Compound	Symmetry	Case	Functional	Remark	Result	measured
BaMgBiF	P4/nmm	-	DFT (PBEsol)	doubtful	static k value 17.9	-
calcium difluoride (CaF2)	Fm-3m	Immm starting geometry	DFT (PBEsol)	without LO-TO splitting	highest optical phonon frequency at Γ 319 1/cm	highest zone-centre phonon = 320 cm⁻¹ (fluorite, Raman spectroscopy)